We ran BEEF-vdW on an In atom occupying a Ga lattice site in ordered Ga<sub>0.5</sub>Al<sub>0.5</sub>As<sub>0.25</sub>Sb<sub>0.75</sub> [P-4m2, tetragonal] (site fraction 1/8) and found that its calculated max. energy gap near E<sub>F</sub> is 0.273 eV and its calculated occupied-unoccupied gap is 0.273 eV.
When the (1 0 0) facet of RuCo<sub>2</sub>CuAl<sub>4</sub> [I4/mmm, tetragonal] (7.9 Å thick) is calculated with HSE06, the magnetization M is 0.29 Bohr magnetons per atom.
We ran MS-PBEl on the (11-20) facet of BaMgZn<sub>2</sub>Ga<sub>2</sub> [P-3m1, trigonal] (8.8 Å thick) and found that its vacuum work function is 3.32 eV.
We ran WC on the (1 0 0) facet of Ba<sub>2</sub>MgS<sub>2</sub>I<sub>2</sub> [I4/mmm, tetragonal] (12.4 Å thick) and found that its calculated direct gap E<sub>g</sub>,dir is 2.377 eV.
We ran r2SCAN on WMo4Si3 [I4/mcm] and found that its cell volume per atom is 14.3 Å³/atom.
We ran r2SCAN on chromium metal [Im-3m, cubic] and found that its cell volume per atom is 11.3 Å³/atom. When it is measured, the volume is 11.99 Å³/atom (diffraction).
We ran r2SCAN on the (110) surface of Y4HfN5 [I4/m] (16.0 Å film) and found that its average DOS within approximately ±0.2 eV of the Fermi level is 0.235 states/eV per atom.
We ran HSE06 on a neutral Zn antisite on the Cd site in ordered Mg<sub>0.25</sub>Cd<sub>0.25</sub>Zn<sub>0.5</sub>O [I-42m, tetragonal] (32 atoms per supercell, pure elements as reference) and found that its energy of formation is -1.00 eV.
When a neutral vacant Te site (site 2 of 5) in ordered W<sub>0.75</sub>Mo<sub>0.25</sub>Se<sub>0.75</sub>Te<sub>1.25</sub> [Cm, monoclinic] (24 atoms per supercell, pure elements as reference) is calculated with SCAN (remark: doubtful: it includes the strain energy of another functional's geometry), the energy of formation is 2.66 eV.
When the (1 0 0) facet of iridium monoboride [Pnma, orthorhombic] (11.5 Å thick) is calculated with LDA, the average DOS within approximately ±0.2 eV of the Fermi level is 0.136 states/eV per atom.
When an Au atom occupying an Ir lattice site in A15 V<sub>3</sub>Ir (site fraction 1/8) is calculated with HISS, the average DOS within approximately ±0.4 eV of the Fermi level is 0.447 states/eV per atom.
We ran PET-OMat-S (machine-learned potential) on the (11-20) facet of AuCu<sub>3</sub>Sn<sub>2</sub>Bi<sub>2</sub> [P3m1, trigonal] (6.4 Å thick) and found that its surface energy is 0.60 J/m^2.